Calculated properties

Q: What does N12 give for the (10-11) surface of Ag5Al2 in R-3m (12.5 Å film)?
A: The calculated band gap is 0.0 eV.

Q: What does N12-SX give for potassium yttrium oxide (KYO2) in #194?
A: The calculated band gap is 5.8 eV.

Q: What does r2SCAN give for the (11-20) face of cesium zinc arsenide (CsZnAs) in #187 (8.4 Å thick film)?
A: The calculated band gap is 1.6 eV.

Task: estimate the r2SCAN result for the (110) face of Rb2TcBr2I4 in #12 (12.3 Å thick film).
Answer: calculated band gap 0.0 eV

Q: What does r2SCAN+D3(BJ) give for a sheet of Ta3CSe3 in R-3 (2 layers)?
A: The calculated band gap is 0.0 eV.

Q: What does HISS give for the (100) face of Ga2AsSb in #31 (10.4 Å thick film)?
A: The calculated band gap is 1.4 eV.
Experimentally, bulk GaAs0.5Sb0.5 (alloy, F-43m) has a band gap of 0.81 eV.

Task: estimate the HSE06 result for the (100) face of Ba-Sc-Sn compound BaScSn in #129 (9.9 Å thick film).
Answer: calculated band gap 0.0 eV

Q: What does r2SCAN give for molybdenum cobalt nickel silicide (Mo2CoNi2Si4) in #44?
A: The calculated band gap is 0.0 eV.

Q: What does r2SCAN give for the (110) face of Mn-Pd compound MnPd4 in #87 (8.6 Å thick film) (remark: not the ground state)?
A: The calculated band gap is 0.0 eV.

Task: estimate the LDA result for CrMoC in Ima2.
Answer: calculated band gap 0.0 eV

Task: estimate the HSE06 result for the (110) face of Pd-Ni-Cu compound PdNiCu in #107 (7.5 Å thick film).
Answer: calculated band gap 0.0 eV

Task: estimate the HSE06 result for the (100) face of yttrium bismuth vanadium oxide (YBiV2O8) in #119 (10.8 Å thick film).
Answer: calculated band gap 4.1 eV
Measurements on bulk Bi0.5Y0.5VO4 (alloy, I41/amd) find a band gap of 2.7 eV (diffuse reflectance onset).

Task: estimate the HSE06 result for the (100) face of Y5CS5 in #12 (5.7 Å thick film).
Answer: calculated band gap 0.0 eV

Task: estimate the HSE06 result for a slab model of the (100) surface of La-Pt-Au-Al compound LaPtAuAl2 (roughly 9 angstroms thick, using the ordered phase's crystallographic axes, outermost aluminum atoms replaced by magnesium).
Answer: calculated band gap 0.0 eV

Task: estimate the HSE06 result for the (010) surface of CaScNi2Al4 in Amm2 (10.0 Å film).
Answer: calculated band gap 0.0 eV

Task: estimate the r2SCAN+SOC result for the (100) surface of BaSnNb2O8 in C2/m (9.0 Å film).
Answer: calculated band gap 1.9 eV

Q: What does r2SCAN give for the Ni-Mn-Fe compound Ni6MnFe5 in #8?
A: The calculated band gap is 0.0 eV.

Task: estimate the LDA result for the (311) face of nickel boride (Ni2B) in #225 (8.7 Å thick film).
Answer: calculated band gap 0.0 eV
As measured, bulk Ni2B (I4/mcm) has a band gap of 0 eV (metallic, no gap).

Task: estimate the HSE12+SOC result for the (010) face of Pb3SnSSe3 in #8 (8.5 Å thick film).
Answer: calculated band gap 1.5 eV

Q: What does PBEsol give for Sr4Cu2O4BrClI2 in Amm2?
A: The calculated band gap is 0.0 eV.

Q: What does vdW-DF-cx give for Sr2CdBi2 in Cmc21 (remark: doubtful: the gap is so narrow that the bands may be crossed or inverted)?
A: The calculated band gap is 0.1 eV.

Q: What does HSE06 give for the (100) face of Ca-Pd-Zn compound CaPd2Zn2 in #139 (8.2 Å thick film)?
A: The calculated band gap is 0.0 eV.

Task: estimate the r2SCAN+rVV10 result for the (100) face of cesium nickel bromide (Cs2NiBr5) in #107 (15.0 Å thick film).
Answer: calculated band gap 0.6 eV

Q: What does HSE06 give for the (100) face of Y-Sn compound Y5Sn3 in #140 (11.9 Å thick film)?
A: The calculated band gap is 0.0 eV.